Formula & Symmetry & Case & Theory & Atomic volume [Å³/atom] & experiment \\
\hline
HfOS & P213 & - & PET-OMat-S+D3(BJ) (machine-learned potential) & 15.0 & - \\
BaSb$_{2}$ & P6/mmm & - & PBE & 36.6 & BaSb2 (P21/m): volume 34.73 Å³/atom (293 K, diffraction) \\
ZrTiO4 & P21 & - & SevenNet-0 (machine-learned potential) & 11.1 & - \\
ordered Hf$_{0.5}$Ti$_{0.5}$O$_{2}$ & I$\bar{4}$m2 & -0.8% biaxial strain in the (001) plane & MACE-MPA-0 (machine-learned potential) & 12.9 & - \\
half-Heusler BiLuPt & - & - & PBEsol & 23.7 & - \\
GeNiPtSi & Pmn2$_{1}$ & - & PBE & 14.6 & - \\
SnGeSi2O8 & Imm2 & -1.2% biaxial strain in the (100) plane & SevenNet-l3i5 (machine-learned potential) & 9.4 & - \\
PdNiSi2 & Pmn21 & -4.5% uniaxial strain along [010] & PBE & 13.5 & - \\
ILaNaSb & P4/mmm & - & PET-OMat-S (machine-learned potential) & 35.2 & - \\
N$_{5}$Sc$_{4}$Y & Immm & -1.6% biaxial strain in the (001) plane & PBEsol & 11.5 & - \\
Cd$_{3}$Hg$_{3}$Mg$_{2}$O$_{8}$ & Pm & - & SevenNet-l3i5 (machine-learned potential) & 16.3 & - \\
Hf$_{3}$N$_{4}$ & I$\bar{4}$3d & - & r²SCAN+rVV10 & 15.2 & - \\
AlMg$_{7}$ & P$\bar{6}$m2 & - & PBEsol & 21.6 & - \\
CdMg$_{2}$O$_{5}$Zn$_{2}$ & R3m & +0.75% biaxial strain in the (10-10) plane & PET-OMAD-S (machine-learned potential) & 12.7 & - \\
NbMoN2 & P-6 & - & PET-OMat-S (machine-learned potential) & 11.3 & - \\
Co$_{2}$Mo$_{2}$Ni & I4/mmm & +2.25% biaxial strain in the (110) plane & CHGNet 0.3.0 (machine-learned potential) & 12.8 & - \\
tetragonal O$_{3}$SrTi & I4/mcm & - & PBEsol & 11.8 & volume 11.84 Å³/atom (diffraction) \\
NiSbTb & F$\bar{4}$3m & - & PET-OMat-S (machine-learned potential) & 21.5 & volume 21.11 Å³/atom (diffraction) \\
S$_{2}$W & P6$_{3}$/mmc & -2.4% biaxial strain in the (0001) plane & MACE-MPA-0+D3(BJ) (machine-learned potential) & 17.4 & unstrained S2W (P63/mmc): volume 17.68 Å³/atom (diffraction) \\
BaHfLa$_{2}$O$_{6}$ & P2$_{1}$/c & - & MACE-MPA-0 (machine-learned potential) & 16.8 & - \\
Pb2HfTiO6 & I4/m & - & MACE-MPA-0 (machine-learned potential) & 13.4 & - \\
Ag$_{2}$MnSn & Fm$\bar{3}$m & - & PBE & 18.8 & - \\
GaIn$_{2}$N$_{4}$Y & Pm & +1% uniaxial strain along [001] & SevenNet-l3i5 (machine-learned potential) & 15.4 & - \\
CaF2-type Al$_{2}$Pt & - & - & RPBE & 17.9 & volume 17.20 Å³/atom (diffraction) \\
Ga$_{4}$In$_{3}$P$_{7}$ & R3m & -4.5% biaxial strain in the (0001) plane & PBEsol & 20.9 & - \\
CaNb$_{2}$O$_{6}$Sr & P4/mmm & - & MACE-MPA-0 (machine-learned potential) & 13.4 & - \\
HfZrMo2N4 & Pmm2 & +1% biaxial strain in the (001) plane & PBEsol & 10.8 & - \\
Cl$_{6}$KNb & I$\bar{4}$m2 & - & optB88-vdW & 29.1 & - \\
AlBiGa$_{4}$N$_{6}$ & P3m1 & - & PBE & 12.9 & - \\
B1 AsGa & - & - & PET-OMAD-S (machine-learned potential) & 18.7 & AsGa (F-43m): volume 22.59 Å³/atom (diffraction) \\
Mg3CoZn9Si5 & P-62m & - & PBE & 15.7 & - \\
ordered Hf$_{0.25}$Zr$_{0.75}$O$_{2}$ & Cmmm & - & PBE & 13.0 & - \\